Computed values

Task: estimate the DFT (PBE) result for HgMg3S3Se [P3m1].
Answer: average volume per atom 25.0 Å3/atom

Q: What does PET-OMAD-S+D3(BJ) (machine-learned potential) give for rock-salt silver bromide [Fm-3m]?
A: The average volume per atom is 21.8 Å3/atom.
Measurements on it find a volume of 24.07 Å³/atom (diffraction).

Task: estimate the DFT (PBEsol) result for trigonal tellurium.
Answer: average volume per atom 31.8 Å3/atom
Experimentally, it has a volume of 33.99 Å³/atom (diffraction).

Task: estimate the DFT (PBEsol) result for Sn2GeSiO8 [C2/m].
Answer: average volume per atom 10.6 Å3/atom